DFT results

With GW (G0W0 from PBE), we obtain for Ge2Sc2Te5 in P-3m1 (-3% (0001) biaxial strain) a calculated min. direct gap of 1.176 eV.

In experiments on SrCl2 (Fm-3m), the band gap is 7.5 eV. With GW (G0W0 from PBE), we obtain for cubic strontium chloride a calculated electronic band gap of 7.53 eV.

With DFT (PBE), we obtain for Ge3Si3Sn2 in Cm a calculated electronic band gap of 0.19 eV.

With DFT (PBEsol), we obtain for B2 RuZr in Pm-3m (P = 5 GPa) a calculated electronic band gap of 0.00 eV.

With PW91, we obtain for an atomically thin sheet of titanium trichloride a calculated electronic band gap of 0.00 eV.

Calculations on magnesium cadmium telluride (MgCd2Te3) in P3m1 with DFT (PBEsol) yield a m_e* of 0.09 m0.

Calculations on AgBr6K2Sb in Fm-3m with LAK yield a m_e* of 0.29 m0.

With hybrid DFT (HSE06), we obtain for H2NiO5S in C2/c a calculated electronic band gap of 5.26 eV.

Measurements on Ca3Ru2O7 (Cmc21) find a Debye temperature of 437 K (calorimetric, from the low-temperature T^3 heat capacity coefficient). Calculations on bilayer calcium ruthenate in I4/mmm with SevenNet-0 (machine-learned potential) yield an elastic stiffness constant C44 of 41.12 GPa, a Poisson's ratio (Hill) of 0.383, a polycrystalline longitudinal sound velocity of 6.542 km/s, a transverse acoustic velocity v_T in polycrystalline form of 2.848 km/s and a θ_D^el of 410.9 K.

With DFT (PBEsol), we obtain for lead cadmium selenide (PbCdSe2) in P3m1 a harmonic average of the effective mass of holes over crystal directions of 0.605 m0.

With DFT-LDA, we obtain for yttrium gallium aluminum nitride (Y2GaAlN4) in Cmmm a cell volume per atom of 12.1 Å3/atom.

With PET-OMat-S (machine-learned potential), we obtain for RuIrGa2 intermetallic in P4/mmm (remark: without LO-TO splitting) an ω_max(Γ) of 238 cm-1.

With RPBE, we obtain for Ruddlesden-Popper Mo2O7Sr3 (+1% (001) biaxial strain) a calculated electronic band gap of 0.00 eV.

Calculations on A-type yttrium oxide in P-3m1 (P = 2.5 GPa) with GLLB-SC yield a harmonic average of the effective mass of holes over crystal directions of 1.271 m0.

Calculations on gallium aluminum nitride (GaAlN2) in P3m1 (under biaxial strain of -1.5% in the (0001) plane, other dimensions fixed) with HSE06@PBE yield a calculated electronic band gap of 3.89 eV.

With DFT (PBE), we obtain for α′-Ag3In (remark: doubtful) a near-Fermi-level density of states (DOS, window half-width ≈ 0.2 eV) of 0.295 states/eV per atom.

Experiment gives unstrained TiO2 (P42/mnm) a volume of 10.38 Å³/atom (diffraction). Calculations on TiO2(B) in C2/m (-1.5% uniaxial strain along [010]) with DFT (PBEsol) yield a cell volume per atom of 11.8 Å3/atom.

Calculations on HfOSi in P4/nmm with DFT (PBE) (remark: doubtful) yield a near-Fermi-level density of states (DOS, window half-width ≈ 0.2 eV) of 0.145 states/eV per atom.

Calculations on BAlN2 in P3m1 with DFT (PBEsol) yield a D_calc of 3.324 g/cm^3, an average nearest-neighbor distance of 1.641 angstrom, a length of lattice vector a of 2.851 angstrom, a cell parameter along the c axis of 4.669 angstrom and a d_min(Al–any atom) of 1.802 angstrom.

Calculations on lithium orthosilicate in Cmcm with DFT (PBEsol) (remark: without LO-TO splitting) yield an ω_max(Γ) of 922 cm-1.

Calculations on TiWRu3Ni3 intermetallic in Pmm2 (+1.5% (100) biaxial strain) with PET-OMat-S (machine-learned potential) yield an E_strain of 4.762 meV/atom and a mean in-plane stress σ_∥ (positive = tensile) of 3.689 GPa.

Calculations on Nowotny–Juza lithium zinc arsenide with PBE+D3(BJ) yield a polycrystalline shear modulus in the Voigt-Reuss-Hill approximation of 45.36 GPa, a Hill Young's modulus E_H of 109.0 GPa, an elastic stiffness constant C11 of 110.6 GPa, an elastic stiffness constant C12 of 35.82 GPa and an elastic stiffness constant C44 of 51.62 GPa.

Calculations on C8Si7Zr in P3m1 with PET-OMAD-S (machine-learned potential) yield an elastic stiffness constant C11 of 394.2 GPa, an elastic stiffness constant C12 of 119.7 GPa, an elastic stiffness constant C13 of 67.83 GPa, an elastic stiffness constant C33 of 466.1 GPa and an elastic stiffness constant C44 of -1130 GPa.

With PET-MAD-S 1.6 (machine-learned potential), we obtain for Y2Sc5InN8 in P4/mmm a polycrystalline shear modulus in the Voigt-Reuss-Hill approximation of 134.9 GPa, a Hill Young's modulus E_H of 322.8 GPa, an elastic stiffness constant C11 of 346.3 GPa, an elastic stiffness constant C12 of 83.10 GPa, an elastic stiffness constant C13 of 94.44 GPa and an elastic stiffness constant C33 of 356.9 GPa.